| compound | symmetry | case | experiment | theory | remark | result |
|---|---|---|---|---|---|---|
| Ba2VO3H | Immm | - | - | PBEsol | doubtful: it relaxed to a cell whose proportions differ from the given one's by over 8% | enthalpy of formation -2.2 eV/atom |
| SrAu2GeO4 | I222 | -1% uniaxial strain along [010] | - | PBEsol | - | cell volume per atom 16 A^3/atom |
| Tl2NaSmCl6 | Fm-3m | - | - | PET-OMat-S (machine-learned potential) | - | enthalpy of formation -1.8 eV/atom |
| C3H12GaN | R3m | at 8 GPa | C3H12GaN (R3m) at ambient pressure: volume 9.78 Å³/atom (150 K, diffraction) | HSE06+D3 | - | cell volume per atom 7 A^3/atom |
| RuIn2 | P4/mmm | - | - | PET-MAD-S 1.6 (machine-learned potential) | - | enthalpy of formation -0.2 eV/atom |
| Cd3Lu4Ga | P4/mmm | - | - | PET-OMAD-S (machine-learned potential) | - | Hill-averaged shear modulus G_H 26.26 GPa; Hill Young's modulus E_H 69.88 GPa; single-crystal elastic constant C11 85.69 GPa; single-crystal elastic constant C12 58.76 GPa; single-crystal elastic constant C13 61.64 GPa; single-crystal elastic constant C33 82.05 GPa |
| Ti4N3 | I4/mmm | at 2.5 GPa | - | PBEsol | - | reflectivity R(λ = 589 nm) 55.77 %; RI at 589 nm 2.725; Im(ñ) at 589 nm 3.282; RI at 193 nm 2.018; Im(ñ) at 193 nm 1.807 |
| Sr5Cu | P4/mmm | - | - | SevenNet-0 (machine-learned potential) | without LO-TO splitting | ω_max(Γ) 105 cm⁻¹ |
| HfTa2Fe3 | P4/mmm | - | - | MACE-MPA-0 (machine-learned potential) | - | enthalpy of formation -0.2 eV/atom |
| FePt2Ga | I4/mmm | - | - | PBEsol | - | N(E) within ~0.2 eV of E_F 0.812 states/eV per atom; average v_F 2.972 10⁵ m/s; spin polarization P close to the Fermi level -69.57 %; Hill-averaged shear modulus G_H 71.94 GPa; Hill Young's modulus E_H 194.5 GPa; single-crystal elastic constant C11 290.8 GPa |
| lanthanum tantalate | Pbca | - | - | B3LYP | - | theoretical energy band gap 4.3 eV |
| VRu8 | I4/mmm | - | - | PBEsol | without LO-TO splitting | ω_max(Γ) 241 cm⁻¹ |
| Ba2Sr4TiO8 | I4/mmm | - | - | LAK | - | enthalpy of formation -3.0 eV/atom |
| Zr2Se3Te | C2/m | +0.5% uniaxial strain along [010] | - | HSE06+D3 | - | theoretical min. direct gap 0.618 eV; E_strain 0.221 meV per atom; uniaxial stress σ (positive in tension) 0.503 GPa |
| Nb4O5 | P42/nmc | +1.2% biaxial strain in the (100) plane | - | MS2 | - | N(E) within ~0.4 eV of E_F 0.326 states/eV per atom |
| Sc2Fe9Ga | P4/mmm | - | - | r2SCAN | - | N(E) within ~0.4 eV of E_F 0.628 states/eV per atom; spin polarization P close to the Fermi level -73.78 %; largest on-site spin moment 2.575 μB |
| monoclinic CoGe | C2/m | - | CoGe (P213): band gap 0 eV (metallic, no gap) | r2SCAN | - | theoretical energy band gap 0.0 eV |
| bismuth iridate pyrochlore | - | - | - | BLYP | - | N(E) within ~0.4 eV of E_F 0.354 states/eV per atom |
| potassium niobate | P4mm | -2% biaxial strain in the (110) plane | - | DD-RSH-CAM | - | theoretical min. direct gap 4.608 eV |
| face-centered cubic argon | - | +1.6% biaxial strain in the (111) plane | - | rVV10 | - | E_strain 0.414 meV per atom; average in-plane stress (σ_xx + σ_yy)/2 (tensile > 0) 0.154 GPa |
| BeHgSi2N4 | C222 | - | - | r2SCAN | - | N(E) within ~0.2 eV of E_F 0.173 states/eV per atom |
| Ti4GaC3 MAX phase | - | - | - | MS0 | - | N(E) within ~0.4 eV of E_F 0.238 states/eV per atom |
| MnGaSi | Pnma | - | - | HSE06 | - | theoretical min. direct gap 1.985 eV |
| BeCu2SnSe4 | Fmm2 | - | - | LDA | - | N(E) within ~0.4 eV of E_F 0.243 states/eV per atom |
| Ag2Te3 | Fdd2 | - | - | MACE-MPA-0 (machine-learned potential) | without LO-TO splitting | ω_max(Γ) 150 cm⁻¹ |
| iridium monosilicide | Pmmn | - | - | PBEsol | - | N(E) within ~0.2 eV of E_F 0.444 states/eV per atom; average v_F 5.189 10⁵ m/s |
| C10H10Cl6IN2P | C2/m | - | - | r²SCAN+D4 | - | electron effective mass m* 1.22 m₀ |
| AuGaSTe | P3m1 | - | - | LDA | - | theoretical energy band gap 0.0 eV |
| YInCl6 | C2/m | - | - | HSE06+D3(BJ) | - | median photon energy of the optical transitions 10.16 eV |
| W3CAs | Cmcm | - | - | PET-OMAD-S (machine-learned potential) | doubtful: the cell is unstable against strain in DFT | incompressibility 240 GPa |
| Al6Te2Se3S | P3m1 | +2% biaxial strain in the (0001) plane, other dimensions held | - | r²SCAN+D3(BJ) | - | hole effective mass (harmonic mean over directions) 0.536 m₀; E_strain 7.404 meV per atom; average in-plane stress (σ_xx + σ_yy)/2 (tensile > 0) 2.197 GPa |
| UNiP2 | P4/nmm | - | - | PBEsol | without LO-TO splitting | ω_max(Γ) 354 cm⁻¹ |